Computed values

[HSE06] M-yttrium tantalate in C2/c: calculated energy gap = 5.75 eV; vs measured: band gap 5.0 eV (transmittance)
[PBE] rhombohedral Ni12YSi6 in R-3m: ρ_calc = 6.60 g/cc, formation energy ΔEcp relative to the most competing phases = 114 meV/atom, cohesive energy (E_coh) = 5.16 eV atom⁻¹, D(EF) = 0.59 per eV per atom
[r2SCAN] tetragonal Th3Bi2O8I2 in I4/mmm: r2SCAN electronic dielectric constant = 5.83
[r2SCAN+rVV10] hexagonal Mn4CsAs3 in P6_3/mmc: ρ_calc = 5.13 g/cc, formation energy ΔEcp relative to the most competing phases = 72 meV/atom, cohesive energy (E_coh) = 3.48 eV atom⁻¹
[PBE] cubic Ni3Gd4 in I-43d: ρ_calc = 8.49 g/cc, formation energy ΔEcp relative to the most competing phases = 67 meV/atom, cohesive energy (E_coh) = 4.43 eV atom⁻¹, D(EF) = 0.65 per eV per atom
[r2SCAN+rVV10] tetragonal Cu2Ag2O3 in I4_1/amd: formation energy from the elements = -0.52 eV atom⁻¹
[PBEsol+DMFT at 600 K] monoclinic BiMnO3 (bismuth manganite) in C2/c, double counting: following, kelvin: 600: magnetic-ion contribution to the states at the poorer edge of that gap = 65 %
[r2SCAN] hexagonal Pb5Mg in P-6m2: formation energy from the elements = 0.05 eV atom⁻¹
[LDA] YFe2B2 in I4/mmm, compare: mixture: LDA equilibrium volume = 11.54 Å3/atom, formation energy in the local density approximation = -0.490 eV atom⁻¹, maximum local magnetic moment (LDA) = 0.43 μB
[r2SCAN+D4] tetragonal ZrH4Si2O4 in P-4m2: ρ_calc = 2.16 g/cc, formation energy ΔEcp relative to the most competing phases = 171 meV/atom
[r2SCAN+rVV10] triclinic Ag2Sr2C12Se3 in P1: mean atomic volume = 14.9 Å3/atom
[PBE] orthorhombic CaC2O4F2 in Fdd2: formation energy from the elements = -2.09 eV atom⁻¹